First-principles data

| compound | symmetry | case | theory | remark | result | observed |
|---|---|---|---|---|---|---|
| InBi | - | (100) film, about 12 Å thick, with Sb for the outermost Bi | GGA-PBEsol | - | mean distance to the nearest neighbour 3.016 Å; height between the outermost atoms 9.494 Å; distance from a replaced site to the nearest atom of the rest of the film 2.938 Å | - |
| rhombohedral SnCSi6 (11-20) | R3m, no. 160 | 7.5 Å film | GGA-PBEsol | - | mean distance to the nearest neighbour 2.116 Å; distance between the film's outermost nuclei 5.755 Å; shortest distance between two atoms 1.887 Å | - |
| monoclinic ZrTiSe4 | P2/m, no. 10 | two-dimensional crystal, 2 layers | PBE+D3(BJ) | - | work function 5.34 eV | - |
| wurtzite aluminium phosphide (10-10) | P63mc, no. 186 | 6.7 Å film | HSE06@PBE | - | calculated smallest direct gap 2.932 eV | bulk AlP (F-43m): smallest direct gap 3.56 eV (300 K) |
| monoclinic Ge2SeTe | P21/m, no. 11 | two-dimensional crystal, 2 layers | rev-vdW-DF2 | doubtful: the cells may differ in a second way, such as a distortion that only some of them made, so their differences needn't come from the stated change | cleavage energy 0.49 J/m² | - |
| InGaAl2O6 | P-3m1 | Ti substituting for Al, 1 in 8 | GGA-PBEsol | - | substitution energy 1.36 eV | - |
| triclinic BiSbAsPO10 | P1, no. 1 | - | GGA-PBEsol | - | energy of mixing from BiSbAs2O10 and BiSbP2O10 in the P-1 structure 5.585 meV/atom | - |
| monoclinic MgCdZn2Te4 (010) | Cm, no. 8 | 4.4 Å film | LAK | doubtful: it includes the strain energy of another functional's geometry | surface energy 0.25 J/m² | - |
| HfTiN2 | P4/mmm | (110) surface, 8.8 Å film | GGA-PBE | - | work function 2.33 eV | - |
| tetragonal YLuB4C4 | P4/m, no. 83 | - | GGA-PBEsol | - | density of states within about 0.4 eV of the Fermi level 0.161 states/eV per atom; shear modulus (Hill average) 132.2 GPa; Young's modulus (Hill average) 321.8 GPa; highest zone-centre vibration of the computed cell 1370 cm⁻¹; energy of mixing from YB2C2 and LuB2C2 in the P4/mbm structure 2.339 meV/atom; Poisson's ratio (Hill average) 0.217 | - |
| orthorhombic NiCu2 | Immm, no. 71 | - | PW91 | - | mean Fermi velocity 4.792 10⁵ m/s | - |
| tetragonal CoPdNi (110) | I4mm, no. 107 | 9.2 Å film | MACE-MPA-0 (machine-learned potential) | - | surface energy 1.84 J/m² | - |
| SrRuO3 | I4/mcm | - | SevenNet-0 (machine-learned potential) | - | volume 12.5 Å³ per atom | SrRuO3 (Pnma): volume 12.08 Å³/atom (diffraction) |
| 2H-WTe2 | P63/mmc | sheet, 2 layers | SCAN | - | calculated band gap 1.09 eV | WTe2 (1T'): band gap 0.06 eV (monolayer, film, epitaxial, approximate, spin-orbit gap, STS and ARPES) |
| Ga2AlPAs2 | P3m1 | neutral Al-on-As antisite (next to 3 Al and 1 Ga), 24-atom cell, from the pure elements | GGA-PBE | doubtful | formation energy 2.89 eV | - |
| cubic MgCd3O4 | Pm-3m, no. 221 | - | PBE+D3(BJ) | - | volume 12.6 Å³ per atom | - |
| SnGe | R-3m | (0001) surface, 14.4 Å film, hydrogen-capped | r²SCAN | - | ionization potential 4.65 eV | - |
| CsCl (caesium chloride) | - | film with its surfaces parallel to the (001) planes, about 11 Å thick, with Tl for the outermost Cs | GGA-PBE | - | ionization potential 6.18 eV | - |
| InAlNSb | R3m | - | PET-OMAD-S (machine-learned potential) | without LO-TO splitting | highest zone-center phonon frequency 671 cm⁻¹ | - |
| rhombohedral MgO2 (magnesium dioxide) | R-3m, no. 166 | (11-20)-oriented surface, 7.9 Å film | GGA-PBEsol | - | surface energy 1.51 J/m² | - |
| orthorhombic Ni3Sn (100) | Pmmn, no. 59 | 4.3 Å film | GGA-PBE | - | density of states within about 0.2 eV of the Fermi level 1.552 states/eV per atom | - |
| triclinic TlInAl2Br8 | P-1, no. 2 | two-dimensional crystal, 2 layers | rev-vdW-DF2 | - | mean distance to the nearest neighbour 2.624 Å; height between the outermost atoms 8.857 Å; mean spacing of the layers 5.728 Å | - |
| rock-salt TaC | Fm-3m | (110) surface, 11.0 Å film | GGA-PBE | - | work function 4.08 eV | TaC (Fm-3m): work function 3.7 eV (approximate, in vacuum) |
| orthorhombic In3Al2As5 (100) | Imm2, no. 44 | 6.3 Å film | LDA | - | ionization potential 5.36 eV | - |
| 2H-WSSe | - | two-dimensional crystal, 3 layers | r2SCAN+D3(BJ) | doubtful | ionization potential 3.86 eV | - |
| orthorhombic Ga2AlAs3 | Imm2, no. 44 | - | PET-OMAD-S (machine-learned potential) | - | volume 22.8 Å³ per atom | - |
| W | Pm-3n | (111) surface, 5.5 Å film | GGA-PBEsol | - | density of states within about 0.2 eV of the Fermi level 1.063 states/eV per atom | - |
| monoclinic GaAl5N6 | Cm, no. 8 | neutral missing Al atom (site 4 of 5), 36-atom cell, from the pure elements | TPSS | doubtful: it includes the strain energy of another functional's geometry | formation energy 9.05 eV | - |
| AlIn2Ga3Sb6 | P31m | - | GGA-PBEsol | - | highest zone-centre vibration of the computed cell 306.8 cm⁻¹; energy of mixing from InGaSb2 and AlGaSb2 in the P3m1 structure -2.952 meV/atom | - |
| orthorhombic Ta2O5 (tantalum(V) oxide) | Cmmm, no. 65 | (010)-oriented surface, 19.7 Å film | PBE0@PBE | - | calculated smallest direct gap 4.441 eV | bulk Ta2O5 (Amm2): band gap 4.0 eV (powder, diffuse reflectance) |
| rhombohedral Si2CGe | R3m, no. 160 | under +0.5% of biaxial strain in the (0001) plane (on the ordered crystal's own axes) | GFN1-xTB (tight binding) | - | density of states within about 0.4 eV of the Fermi level 0.177 states/eV per atom | - |
| HgZnSe2 | P63mc | (10-10) surface, 10.8 Å film | HSE | - | ionization potential 5.78 eV | - |